| formula | space group | system | method | remark | result | expt. |
|---|---|---|---|---|---|---|
| gas-phase electron-impact dissociative ionization e + InF(NH₂)₂ → InF(NH₂)⁺ + NH₂ + 2e | - | - | r2SCAN-D4//ωB97X-D3(BJ) | not checked against measurements | thermochemical threshold energy at 0 K 10.55 eV | - |
| low-density amorphous structure of InGaZnO₄ at 5.24 grams per cubic centimetre | - | In atom (bonded to 5 O at 2.01 to 2.23 Å), pristine, quenched model 3 | HSE06 on r2SCAN geometries | such values missed their lab check, which had only other elements; a learned potential made the glass | quadrupole coupling C_Q of ¹¹⁵In -370 MHz | - |
| polar orthorhombic (Pca21) ZrO2 with N on 3.12% of the anion sites and H on 3.12% of the anion sites | - | zero external stress, Zr₃₂O₆₀N₂H₂ periodic cell, one domain, index 1 for the long axis and 3 for the polar axis, pointing along P relative to fluorite | HSE06 | not checked against measurements | piezoelectric constant d33 -0.7 pm/V; piezoelectric constant d31 -3.7 pm/V; piezoelectric constant d32 -2.6 pm/V; piezoelectric constant d15 -3.4 pm/V; piezoelectric constant d24 6.9 pm/V; piezoelectric constant d33,f of a clamped film (along c) -2.48 pm/V | - |
| non-crystalline In–Ga–Zn oxide with [In]:[Ga]:[Zn] = 4:2:3 | - | O atom (bonded to 1 In, 1 Ga and 1 Zn; 2.55 Å from the defect) at an O vacancy (charge +2; the missing O was bonded to 1 In, 1 Ga and 1 Zn; nearest metals Zn at 2.0 Å, Ga at 2.5 Å, In at 2.5 Å, Zn at 3.2 Å and Ga at 3.6 Å) | r2SCAN | such values missed their lab check; a learned potential made the glass | quadrupole coupling C_Q of ¹⁷O 5.40 MHz; field-gradient asymmetry η 0.41 | - |
| amorphous InGaO_x (In/Ga = 3/1) | - | nearest metal to an H on metal at an O vacancy holding two H (charge 0) | HSE06 on r2SCAN geometries | such values missed their lab check; a learned potential made the glass | size of the quadrupole coupling C_Q of ⁷¹Ga (mean over 6 sites where that is Ga) 22.2 MHz; size of the quadrupole coupling C_Q of ⁷¹Ga (lowest of 6 sites where that is Ga) 12.5 MHz; size of the quadrupole coupling C_Q of ⁷¹Ga (highest of 6 sites where that is Ga) 35.0 MHz; scatter (1σ) of the size of the quadrupole coupling C_Q of ⁷¹Ga (over 6 sites where that is Ga) 10.2 MHz | - |
| zinc-doped ZrO₂, monoclinic P21/c polymorph, 3.12% cation-site substitution, 1.56% of O sites vacant as compensation | - | Zr₃₁ZnO₆₃ SQS supercell, one configuration, matched to the polar phase's (001) plane at 0% biaxial strain, own lowest-energy orientation | r2SCAN+rVV10 | not checked against measurements | mean static permittivity (at fixed strain) 19.6; static permittivity normal to the film (at fixed strain, with its long axis along the film's normal and its twofold axis in the film's plane) 16.5; mean optical permittivity 4.87; lowest principal static permittivity (at fixed strain) 16.2; middle principal static permittivity (at fixed strain) 21.0; highest principal static permittivity (at fixed strain) 21.6 | - |
| HfO₂ (hafnium oxide) | Pca2₁ | Pᵢ defect | DD-RSH-CAM | a lower state may be missing; this method missed its lab check | highest stable charge 5 e; lowest stable charge -3 e | - |
| beta-brass (CuZn) | Pm-3m | - | RPBE//rev-vdW-DF2 | not checked against measurements; has imaginary modes | formation energy -0.09 eV/atom | formation enthalpy -23.9 kJ/mol |
| non-crystalline In–Ga–Zn oxide with [In]:[Ga]:[Zn] = 1:3:2 | - | O atom (bonded to 2 Ga and 1 Zn; 3.12 Å from the defect) at an O vacancy (charge +2; the missing O was bonded to 1 In, 1 Ga and 2 Zn; nearest metals In at 2.4 Å, Zn at 2.5 Å, Zn at 2.8 Å, Ga at 3.0 Å and Ga at 3.3 Å) | r2SCAN | not checked against measurements; a learned potential made the glass; without the cell's charged background, about 0.2 eV higher per unit of positive charge; with the core hole its sign may differ | initial-state O 1s binding-energy shift (relative to its element's mean in the defect-free film) 0.44 eV; initial-state O 1s binding-energy shift (relative to the same atom without the defect) 0.23 eV | - |
| aqueous equilibrium [Co(H2O)6]²⁺ + C10H12N2O8⁴⁻ ⇌ [Co(C10H12N2O8)(H2O)]²⁻ + 5 H2O | - | ligand, in any protonation state: ethylenediaminetetraacetate | r2SCAN-D4/SMD//B3LYP-D4 with no outer waters | the same calculation in ωB97M-V/SMD missed its lab check; the method's mean absolute error on like measurements is 8.8 log units | log10 of the binding constant at 25 °C 44.3 | - |
| Pca2₁ Hf₀.₅Zr₀.₅O₂ with 12.5% Er on cation sites, compensated by vacancies on 3.12% of O sites | - | mechanically free, single Hf₁₄Zr₁₄Er₄O₆₂ SQS, monodomain, long axis as 1, polarization as 3, sign of P taken from the fluorite reference | r2SCAN | not checked against measurements | elastic constant C44 74 GPa; elastic constant C55 59 GPa; elastic constant C66 97 GPa | - |
| H loss from cyclo[CH₂CH₂CH₂CH₂CH₂CH₂]* to the surface, giving cyclo[CH₂CH₂CH₂CH₂CH₂CH]* + H*, on W(110) | - | - | harmonic transition-state theory on r2SCAN+rVV10//rev-vdW-DF2 | the same calculation in rev-vdW-DF2 missed its lab check on barriers | log10 of the forward rate constant in s⁻¹ (200 °C) 6.9; log10 of the forward rate constant in s⁻¹ (300 °C) 7.9; log10 of the forward rate constant in s⁻¹ (400 °C) 8.6; log10 of the backward rate constant in s⁻¹ (300 °C, per site at unit coverages) 2.8; log10 of the reaction probability per collision from the gas (300 °C) -0.7 | - |
| single Ta_Rh defect on a site 4.5 Å under the stepped (211) surface of Rh | - | - | rev-vdW-DF2 | this method missed its lab check on pure metals | substitution energy (Ta taken from solid Ta, Rh returned to solid Rh) -1.87 eV | - |
| sodium- and aluminum-codoped wurtzite ZnO, with 16.7% and 16.7% of cation sites occupied, respectively | - | 0 GPa, Zn₃₂Na₈Al₈O₄₈ quasirandom supercell, single configuration, one polar domain | LDA | not checked against measurements | elastic constant C11 181 GPa; elastic constant C12 107 GPa; elastic constant C13 95 GPa; elastic constant C33 173 GPa; elastic constant C44 37 GPa | - |
| the reaction H2* + Br* → HBr* + H* on Si-terminated tetragonal MoSi2(112) | - | - | harmonic transition-state theory on rev-vdW-DF2 | this method missed its lab check on barriers | log10 of the forward rate constant in s⁻¹ (200 °C, per site at unit coverages) -0.6; log10 of the forward rate constant in s⁻¹ (300 °C, per site at unit coverages) 1.1; log10 of the forward rate constant in s⁻¹ (400 °C, per site at unit coverages) 2.3; log10 of the backward rate constant in s⁻¹ (300 °C, per site at unit coverages) 10.5 | - |
| clean (100) surface of silicon with p(2×2) ordering of buckled dimers | - | C atom (bonded to 3 H and Si; one of 2 alike) of intact adsorbed SiMe2Cl2, adsorption density 0.85 nm⁻² | r2SCAN+rVV10 | at best metastable, as a reacted form is lower | bond length C-H 1.09 Å; bond length C-Si 1.84 Å; height above the adsorbate-free surface's top heavy atom 3.3 Å | - |
| In–N bond cleavage in InCl₂(H₂O)-NH₂ (a cluster model of InN) by H₃PO₄ in aqueous solution | - | with 3 extra explicit water molecules and 1 M etchant, route where the new group first attaches to the metal | ωB97M-V/C-PCM//B3LYP-D4 | this method missed its lab check; the change with temperature is unreliable; the metal has fewer neighbors than in many solids, so may react far more easily than its film; the metal may hold too few waters; ωB97M-V's barriers on metals are below measured ones | log10 of the Eyring rate per bond in s⁻¹ (80 °C, 1 mol/L of etchant) 2.5; log10 of the Eyring rate per bond in s⁻¹ (160 °C, 1 mol/L of etchant) 4.4 | - |
| Mo₅Ge₃ | I4/mcm | r²SCAN geometry | HSE06 | - | mean Fermi velocity 4.10 ×10⁵ m/s | - |
| gaseous AlCl3(NH3) | - | name: amminetrichloroaluminium | ωB97M-V//ωB97X-D3(BJ) | - | Cl 3p share of the orbital emptied by vertical ionization 100 %; root-mean-square radius of the orbital emptied by vertical ionization 2.3 Å | - |
| amorphous SiO₂ with one OH group per six Si atoms (Si₃₆O₇₅H₆ model) | - | reaction Si-O + H2O → Si-OH + H-O of one molecule with one Si-O bond, on average for 3 bonds taken as representative | r2SCAN+rVV10 | barely checked against measurements; the glass is a bond-switching model; probably about 0.2 eV too low, to judge by coupled cluster on molecules | transition-state energy (relative to the free gas and the empty glass) 1.15 eV; activation barrier (from the molecule's lowest state beside the bond) 1.64 eV | - |
| methylated a-SiO₂ (SiOCH model) with 2.8 Si-CH₃ and 1.4 OH per nm² | - | reaction CoCp(CO)2 → Co(C5H5)(CO)* + CO (CoCp(CO)2 = dicarbonyl(cyclopentadienyl)cobalt) at a full inhibitor layer of bis(dimethylamino)dimethylsilane (bound by SiMe2(NMe2)2 + H* → SiC4H12N* + C2H7N; 0.7 per nm²), slab cell with a surface area of 1.45 nm² | r2SCAN+rVV10 | not checked against measurements; one patch of a glass that a learned potential made; the slab may have a lower form | transition-state energy (relative to the separated reactants) 1.96 eV; activation barrier (from the adsorbed state) 2.53 eV; shift of the transition-state energy by the inhibitor (inhibited less uninhibited surface, each at its best site) 0.75 eV; reaction energy (from the separated reactants to the adsorbed products) 1.81 eV; reaction energy (from the separated reactants to the separated products) 1.96 eV | - |
| hydrogen interstitial (H_i) in amorphous Ga-Zn oxide with Ga:Zn = 2:1 | - | avg. over sites | DD-PBE0 + transition-state theory with r2SCAN prefactors | a learned potential made the glass; not checked against measurements | log10 of the lowest-barrier hop's rate per second (charge -1, from H on metal to a hydroxyl, at 100 °C) -8.3; log10 of the lowest-barrier hop's rate per second (charge -1, from H on metal to a hydroxyl, at 250 °C) -2.2; log10 of the lowest-barrier hop's rate per second (charge -1, from H on metal to a hydroxyl, at 400 °C) 1.3 | - |
| amorphous InZnO_x (In/Zn = 1/2) | - | hydroxyl's O at interstitial H (charge +1) | r2SCAN ΔSCF | a learned potential made the glass; some sites aren't minima in HSE06; some sites include a lasting rearrangement of the glass | scatter (1σ) of the core-level O 1s binding-energy shift (over 8 sites) 0.40 eV | - |
| ferroelectric Pca2_1 Hf₀.₅Zr₀.₅O₂(001) film sandwiched between Pt(111) electrodes under short-circuit conditions | - | 8 cation planes thick, ordered alloy, fcc Pt strained to fit the film, abrupt single-domain model, polarization counted from cubic fluorite, at the interface that the polarization points toward | r2SCAN+rVV10 | not checked against measurements; the electrode is strained by up to 5.7%; an electrode reconstructed | areal density of contacts from the film's O to the electrode's Pt 7.6 per nm²; shortest length of contacts from the film's O to the electrode's Pt 2.16 Å; mean length of contacts from the film's O to the electrode's Pt 2.18 Å; areal density of contacts from the film's Hf to the electrode's Pt 15.1 per nm²; shortest length of contacts from the film's Hf to the electrode's Pt 2.93 Å; mean length of contacts from the film's Hf to the electrode's Pt 3.02 Å | - |